First-principles data

compound, space group, case, functional, remark, result, experimental value
cubic perovskite cesium manganese chloride, -, -, HSE06, -, unit-cell edge length a 5.133 Å; density 3.613 g cm⁻³; ⟨d_NN⟩ 2.779 Å, "a = 5.111 Å (CsMnCl3 III (cubic perovskite), high-pressure form); CsMnCl3 (CsMnCl3 I (rhombohedral, 9-layer), R-3m): density 3.48 g/cm³ (immersion)"
Ti3FeTe6, R-3, -, PET-OMat-S (machine-learned potential), -, atomic volume 24.4 Å³ per atom, -
CsCl-type lead sulfide, -, pressure: 3 GPa, HSE06, -, theoretical bandgap energy 0.00 eV, PbS (phase not stated) at ambient pressure: band gap 0.41 eV (bulk value)
TiCo2CuAlGa, "Pmm2, No. 25", Pmm2 atomic arrangement with 50% mixed pairs, r2SCAN, -, unit-cell edge length a 2.908 Å; lattice parameter b 4.094 Å; c-axis length 12.46 Å; density 7.300 g cm⁻³; ⟨d_NN⟩ 2.476 Å, -
Rb4BeAsP, "R3m, No. 160", -, HSE06, -, atomic volume 37.6 Å³ per atom, -
Ca3Co2O6, "R-3c, No. 167", -, v2-sregTM, -, density of electronic states g(E) within roughly 0.4 eV on either side of the Fermi level 0.518 states/eV per atom; spin polarization P close to the Fermi level -32.05 %; maximum site-projected spin moment 2.769 μ_B, "ordered moment 5.3 μB (for Co, CoII site, long-period incommensurate structure, moments along c, neutron diffraction)"
TaNb2Si6, "I212121, No. 24", I212121 atomic arrangement with 67% mixed pairs, PET-MAD-S 1.6 (machine-learned potential), -, isotropic shear modulus μ (Hill approximation) 143.9 GPa; VRH-averaged elastic modulus E 333.4 GPa; Γ-point frequency of the computational cell's topmost phonon branch 391.2 cm^-1; energy relative to the ordered C222 structure 0.590 meV/atom; Hill-averaged Poisson ratio 0.158; polycrystalline longitudinal sound velocity 7.189 km/s, -
Pt3CuGe6, "R-3m, No. 166", -, PBEsol, -, atomic volume 17.4 Å³ per atom, -
HfNbMoS6, "R3, No. 146", -, r²SCAN+rVV10, not the ground state; doubtful, min. optical phonon freq. at Γ (imag. as negative) -29.86 cm^-1, -
niobium tetratelluride, "P4/mcc, No. 124", -, PET-OMAD-S+D3(BJ) (machine-learned potential), -, atomic volume 26.6 Å³ per atom, volume 27.67 Å³/atom (diffraction)
Pb2Cd2SnSe5, "R3m, No. 160", -, PBEsol, -, atomic volume 25.5 Å³ per atom, -
barium dititanate, "Pnma, No. 62", -, B3PW91, -, theoretical lowest direct band-gap energy E_dir 4.935 eV, -
cubic perovskite potassium niobate, -, pressure: 4 GPa, WC, -, effective mass of electrons 0.38 m_e, -
TaWN2, P-6m2, -1.2% biaxial strain in the (0001) plane, PET-OMat-S (machine-learned potential), without LO-TO splitting, maximum zone-center phonon frequency (no LO-TO splitting) 446 cm^-1, -
Cs3H2F, "Cmmm, No. 65", -, rSCAN, doubtful: it includes the strain energy of another functional's geometry, energy relative to the ordered I4/mmm structure 0.393 meV/atom, -
V2CrIr9, "P4/mmm, No. 123", -, SevenNet-0 (machine-learned potential), -, stiffness matrix element C44 115.1 GPa; Hill-averaged Poisson ratio 0.372; polycrystalline longitudinal sound velocity 4.752 km/s; shear sound speed (polycrystalline) 2.147 km/s; Debye temperature Θ_D from the average sound velocity 298.3 K, -
CdHg3Zn4Se8, "P3m1, No. 156", "+1.6% (10-10) biaxial strain, out-of-plane dimension fixed", Hartree-Fock, -, "energy difference ΔE with respect to the unstrained lattice 5.400 meV/atom; average in-plane normal stress (+ tensile, − compressive) 1.863 GPa", -
Be6CdHgTe8, "F-43m, No. 216", -, MACE-MPA-0 (machine-learned potential), -, heat of formation -0.31 eV per atom, -
Re2Co3Zn, P-3m1, -, SevenNet-0 (machine-learned potential), doubtful: this method may have relaxed the cell to another structure than the given one, heat of formation 0.06 eV per atom, -
gamma-GaSe, R3m, at 1.5 GPa, LDA (VWN), -, theoretical bandgap energy 0.69 eV, GaSe (R3m) at ambient pressure: band gap 2.0 eV
Sb4S3, "R-3m, No. 166", under biaxial strain of -1% in the (0001) plane, r²SCAN+rVV10, -, unit-cell edge length a 3.985 Å; c-axis length 40.40 Å; density 5.228 g cm⁻³; ⟨d_NN⟩ 2.760 Å; minimum first-shell coordination distance d_min of S 2.690 Å; distance from sulfur to the furthest atom in its first coordination sphere 2.890 Å, -
Hg3Mg5S7Se, "P3m1, No. 156", -, PET-MAD-S 1.6 (machine-learned potential), -, heat of formation -1.10 eV per atom, -
MgPbSn2Se4, "P2/m, No. 10", strained +5.4% in shear between [100] and [010], SG4, -, energy difference ΔE with respect to the unstrained lattice 6.526 meV/atom; τ_shear 1.541 GPa, -
BaFeSeO6, "C2, No. 5", ↑↓↑↓ spin order, LDA+U, -, theoretical bandgap energy 0.00 eV, -
C32H26P2O4, "P-1, No. 2", -, r²SCAN+D3(BJ), -, min. optical phonon freq. at Γ (imag. as negative) 44.26 cm^-1; average ε_∞ 3.701; static refractive index n(0) averaged over directions 1.924, -
Ti2NiLi5, "I4/mmm, No. 139", -, r²SCAN+rVV10, -, density of electronic states g(E) within roughly 0.2 eV on either side of the Fermi level 0.740 states/eV per atom, -
Cu2In3Au2, "C2/m, No. 12", -, r2SCAN, -, theoretical bandgap energy 0.00 eV, -
C6H6N2O2Te, P-1, +2% biaxial strain in the (001) plane, r²SCAN+D3(BJ), -, atomic volume 11.6 Å³ per atom, -
MoNi4Pd2Zn, "P-4m2, No. 115", -, MACE-MPA-0 (machine-learned potential), -, atomic volume 12.9 Å³ per atom, -
Nb5Mn4Ru, P4/mmm, +2% biaxial strain in the (001) plane, r2SCAN, -, unit-cell edge length a 3.132 Å; c-axis length 15.22 Å; density 8.738 g cm⁻³; ⟨d_NN⟩ 2.668 Å; minimum first-shell coordination distance d_min of Mn 2.647 Å; distance from manganese to the furthest atom in its first coordination sphere 2.698 Å, -
NbMo, "Cmmm, No. 65", -, PET-OMAD-S (machine-learned potential), -, heat of formation -0.06 eV per atom, -
TiVSn2S8, P2/m, -1% biaxial strain in the (001) plane, r²SCAN+D3(BJ), -, theoretical bandgap energy 0.00 eV, -